Calculated properties

Zr₃Nb₃C₂N₄ (P4mm), +1.5% biaxial strain in the (001) plane by DFT-PBE -> cell parameter a 3.246 angstrom, cell length c 13.58 angstrom, theoretical density 7.338 g cm⁻³, mean NN distance 2.232 angstrom, d_min(Zr–first shell) 2.238 angstrom, longest Zr bond length in the first coordination shell 2.332 angstrom
TiWO5 (I4mm) by DFT (r2SCAN) -> cell parameter a 5.127 angstrom, cell length c 9.209 angstrom, theoretical density 4.276 g cm⁻³, mean NN distance 1.842 angstrom
Y2InN3 (I4/mmm) by DFT-PBEsol -> cell parameter a 3.404 angstrom, cell length c 14.29 angstrom, theoretical density 6.712 g cm⁻³, mean NN distance 2.359 angstrom
M'-type LuTaO₄, +3% biaxial strain in the (001) plane by DFT-PBEsol -> cell parameter a 5.208 angstrom, b-axis lattice constant 5.548 angstrom, cell length c 5.135 angstrom, theoretical density 9.444 g cm⁻³, mean NN distance 1.979 angstrom, d_min(Lu–first shell) 2.211 angstrom [experimental value: LuTaO4 (M'-type fergusonite, P2/a, P2/c): a = 5.237, b = 5.424, c = 5.058 Å (ceramic, P2/a setting, powder XRD, on the paper's own axes); unstrained LuTaO4 (phase not stated): density 9.75 g/cm³]
Hf₄AgZnAl₆ (C2/m) by DFT-PBEsol -> cell parameter a 8.957 angstrom, b-axis lattice constant 5.272 angstrom, cell length c 9.137 angstrom, theoretical density 8.584 g cm⁻³, mean NN distance 2.744 angstrom, conventional unit cell angle β 109.8 °
GeSi₂N₄ (Pm), +0.8% uniaxial strain along [100] by DFT-PBEsol -> cell parameter a 7.825 angstrom, b-axis lattice constant 2.964 angstrom, cell length c 7.759 angstrom, theoretical density 3.942 g cm⁻³, mean NN distance 1.756 angstrom, d_min(N–first shell) 1.722 angstrom
CrGaF₅ (Immm) by DFT-PBEsol -> cell parameter a 3.748 angstrom, b-axis lattice constant 6.269 angstrom, cell length c 7.642 angstrom, theoretical density 4.008 g cm⁻³, mean NN distance 1.896 angstrom, d_min(Ga–first shell) 1.874 angstrom
Mn20Ni3C6 (R3m) by DFT-PBE -> cell parameter a 7.336 angstrom, cell length c 18.06 angstrom
Sb2FeGaO6 (R3), -3% biaxial strain in the (0001) plane by DFT-PBEsol -> cell parameter a 5.388 angstrom, cell length c 14.16 angstrom, theoretical density 6.508 g cm⁻³, mean NN distance 1.941 angstrom, d_min(O–first shell) 1.898 angstrom, longest O bond length in the first coordination shell 2.151 angstrom
EuGaAl₃ (I4̄m2), +2% biaxial strain in the (001) plane by DFT-PBEsol -> cell parameter a 4.399 angstrom, cell length c 10.75 angstrom, theoretical density 4.833 g cm⁻³, mean NN distance 2.726 angstrom, d_min(Al–first shell) 2.514 angstrom, longest Al bond length in the first coordination shell 2.623 angstrom
SrFeO₂ (P4/mmm), spins ferromagnetic by DFT (LDA) -> cell parameter a 3.760 angstrom, cell length c 3.473 angstrom, theoretical density 5.935 g cm⁻³, mean NN distance 2.050 angstrom [experimental value: SrFeO2 (P4/mmm): a = 3.991, c = 3.475 Å (diffraction)]
double perovskite Ba₂NiMoO₆, at 4 GPa by DFT-PBE -> cell parameter a 8.040 angstrom, theoretical density 6.713 g cm⁻³, mean NN distance 2.131 angstrom, mean distance d_avg of the 6 nearest atoms from the Ni site 2.086 angstrom [experimental value: Ba2NiMoO6 (Fm-3m) at ambient pressure: a = 8.049 Å (diffraction)]
Ge₂BiSbTe₅ (R3m), -1% biaxial strain in the (0001) plane by rev-vdW-DF2 -> cell parameter a 4.218 angstrom, cell length c 54.09 angstrom, theoretical density 6.661 g cm⁻³, mean NN distance 2.962 angstrom, d_min(Ge–first shell) 2.825 angstrom, longest Ge bond length in the first coordination shell 2.835 angstrom
Ge₂SiN₄ (P2₁/m), +0.75% biaxial strain in the (001) plane by DFT-PBEsol -> cell parameter a 7.937 angstrom, b-axis lattice constant 3.044 angstrom, cell length c 7.891 angstrom, theoretical density 4.608 g cm⁻³, mean NN distance 1.782 angstrom, d_min(N–first shell) 1.731 angstrom
PbCdSeTe (P3m1) by DFT-PBEsol -> cell parameter a 4.353 angstrom, cell length c 8.613 angstrom, theoretical density 6.183 g cm⁻³, mean NN distance 2.797 angstrom
HfC (P6₃mc), -1.5% biaxial strain in the (0001) plane by DFT-PBE -> cell parameter a 3.609 angstrom, cell length c 11.12 angstrom, theoretical density 10.09 g cm⁻³, mean NN distance 2.158 angstrom, d_min(C–first shell) 2.146 angstrom, longest C bond length in the first coordination shell 2.199 angstrom [experimental value: unstrained HfC (face-centred cubic, Fm-3m): density 12.7 g/cm³ (theoretical density)]
LiCdC₁₂ (P6/mmm) by DFT-PBEsol -> cell parameter a 4.284 angstrom, cell length c 10.65 angstrom, theoretical density 2.584 g cm⁻³, mean NN distance 1.659 angstrom
V₂CSi (Pmmn), at 3 GPa by DFT (r2SCAN) -> cell parameter a 2.925 angstrom, b-axis lattice constant 3.965 angstrom, cell length c 8.024 angstrom, theoretical density 5.066 g cm⁻³, mean NN distance 2.128 angstrom, avg. 1NN shell distance (V site) 2.185 angstrom
CdMn₃Ru₄O₁₂ (Im3̄) by PBE+U -> cell parameter a 7.593 angstrom
RhPtO₄ (Pmmm), +2.4% biaxial strain in the (001) plane by DFT-PBE -> cell parameter a 3.243 angstrom, b-axis lattice constant 6.599 angstrom, cell length c 6.373 angstrom, theoretical density 8.813 g cm⁻³, mean NN distance 2.005 angstrom, d_min(Rh–first shell) 1.969 angstrom
layered α-LiAlO₂, +0.75% biaxial strain in the (0001) plane by DFT-PBEsol -> cell parameter a 2.824 angstrom, cell length c 14.16 angstrom, theoretical density 3.357 g cm⁻³, mean NN distance 1.970 angstrom, d_min(O–first shell) 1.923 angstrom, longest O bond length in the first coordination shell 2.111 angstrom [experimental value: unstrained LiAlO2 (R-3m): a = 2.799, c = 14.18 Å; unstrained LiAlO2 (α, R-3m): density 3.41 g/cm³]
Hf₂ZrS₄Se₂, 2D form, +0.8% uniaxial strain along a shortest lattice vector by DFT (r2SCAN) -> cell parameter a 3.732 angstrom, b-axis lattice constant 19.17 angstrom, mean NN distance 2.570 angstrom, thickness between the outermost atoms 3.151 angstrom, d_min(S–first shell) 2.535 angstrom, longest S bond length in the first coordination shell 2.576 angstrom
Gd₂FeRh₅C₂ (P4/mbm) by PBE+U -> cell parameter a 9.405 angstrom, cell length c 3.231 angstrom
SnGeSi₁₂ (R3m), +1.5% biaxial strain in the (0001) plane by DFT-PBEsol -> cell parameter a 3.960 angstrom, cell length c 66.72 angstrom, theoretical density 2.904 g cm⁻³, mean NN distance 2.374 angstrom, d_min(Sn–first shell) 2.509 angstrom, longest Sn bond length in the first coordination shell 2.588 angstrom